First-principles data

chalcostibite copper antimony disulphide (100) (space group Pnma), 9.2-Å-thick slab
functional: hybrid DFT (HSE06)
calculated minimum vertical band gap: 1.048 eV
experimental value: bulk CuSbS2 (Pnma): smallest direct gap 1.6 eV (300 K, optical absorption)

rhombohedral In₂CTe (space group R3m)
functional: PET-MAD-S 1.6 (machine-learned potential)
remark: without LO-TO splitting
highest-frequency Γ mode without LO–TO splitting: 531 cm^-1

tetragonal ZrHf₂CN₂ (110) (space group I4mm), 6.8-Å-thick slab
functional: DFT-PBEsol
surface energy per unit area: 1.75 J m-2

trigonal HgCd₂STe₂ (space group P3m1), bromine substituting for tellurium (next to 1 Cd and 3 Hg), 1 in every 8 substituted
functional: DFT-PBEsol
ΔE_sub: -0.12 eV

monoclinic ordered Ge₁.₅Si₁.₅N₄ (space group C2)
functional: DFT-PBEsol
a-axis length: 9.367 Å
length of lattice vector b: 6.639 Å
lattice constant c: 6.577 Å
volumetric mass density: 4.711 g/cc
average nearest-neighbor distance ⟨d_NN⟩: 1.763 Å
lattice angle β of the conventional cell: 134.5 deg

monoclinic Cd₄Hg₃ZnTe₈ (space group C2)
functional: DFT-PBEsol
mean Zn–neighbor distance (4 nearest neighbors): 2.657 Å
mean Hg–neighbor distance (4 nearest neighbors): 2.813 Å

orthorhombic AlCu₂Ti₃ (010) (space group Pmmn), 8.3-Å-thick slab
functional: DFT (LDA)
surface energy per unit area: 2.25 J m-2

ferroelectric orthorhombic hafnium(IV) oxide (100), 10.5-Å-thick slab
functional: DFT-PBE
average nearest-neighbor distance ⟨d_NN⟩: 2.018 Å
slab thickness between the outermost nuclei: 10.28 Å
separation of the closest pair of atoms: 1.973 Å

WC-type tungsten mononitride, neutral boron interstitial, 36-atom simulation cell
functional: DFT (r2SCAN)
density of states within about 0.4 eV of the Fermi energy: 0.406 states/eV per atom

NiAs-type chromium monoantimonide (112̄0), 7.9-Å-thick slab
functional: DFT-PBEsol
magnetization M: 1.44 μ_B/atom

CuTe2Cl (space group P21/c)
functional: PBE+D3(BJ)
calculated electronic band gap: 0.49 eV
experimental value: optical gap 1.2 eV (single crystal, 298 K, spectral reflectance)

θ-aluminum(III) oxide (100) (space group C2/m), 22.9-Å-thick slab
functional: DFT (r2SCAN)
ionization potential: 7.11 eV

B2 ruthenium monoaluminide, neutral carbon interstitial, 32-atom simulation cell
functional: DFT (r2SCAN)
density of states within about 0.4 eV of the Fermi energy: 0.547 states/eV per atom

cubic Ca₄LiB₃N₆ (space group Im3̄m)
functional: DFT (r2SCAN)
a-axis length: 7.085 Å
volumetric mass density: 2.649 g/cc
average nearest-neighbor distance ⟨d_NN⟩: 1.741 Å
mean Ca–neighbor distance (6 nearest neighbors): 2.543 Å
experimental value: a = 7.115 Å (diffraction), density 2.615 g/cm³ (cubic, X-ray density)

TiZrHfSe₆, 2D sheet
functional: DFT-PBE
remark: doubtful
electron work function: 5.20 eV

rhombohedral ordered Cd₀.₈Zn₀.₂Te (112̄0) (space group R3m), 9.1-Å-thick slab
functional: optB88-vdW
remark: doubtful: it includes the strain energy of another functional's geometry
surface energy per unit area: 0.31 J m-2

monoclinic WGeSi (space group Cm)
functional: LAK
remark: doubtful: it includes the strain energy of another functional's geometry
E_f: 0.03 eV per atom

rhombohedral Hg₂PBr (space group R3m)
functional: PBE+D3
density of states within about 0.2 eV of the Fermi energy: 0.119 states/eV per atom

monoclinic Ge₄SSeTe₂ (space group P2₁/m), 2D sheet, 1L
functional: DFT (LDA)
remark: doubtful: it includes the strain energy of another functional's geometry
E_f: -0.09 eV per atom

WC-type MoN (space group P-6m2)
functional: DFT-PBEsol
density of states at the Fermi energy: 0.525 states/eV per atom
⟨v_F⟩: 6.508 10⁵ m/s

tetragonal Ge₃C (space group P4̄m2), gallium substituting for germanium (site 2 of 4), x_Ga = 16.7%
functional: DFT-PBEsol
remark: doubtful
average bond length at the dopant site (4 nearest neighbors): 2.100 Å
volume change per atom: 0.236 %

trigonal NbTaN (space group P31m), carbon substituting for nitrogen (site 1 of 2), 1 in every 9 substituted
functional: DFT-PBEsol
density of states within about 0.4 eV of the Fermi energy: 0.363 states/eV per atom

wolframite-type scandium orthotantalate, zirconium substituting for scandium, 1 in every 4 substituted
functional: DFT (r2SCAN)
a-axis length: 4.823 Å
length of lattice vector b: 5.706 Å
lattice constant c: 5.139 Å
average bond length at the dopant site (6 nearest neighbors): 2.120 Å
volume change per atom: 1.153 %

rhombohedral ZnScInO₄ (space group R3m), aluminum substituting for indium, 1 in every 4 substituted
functional: DFT-PBE
remark: doubtful: it includes the strain energy of another functional's geometry
ΔE_sub: -2.43 eV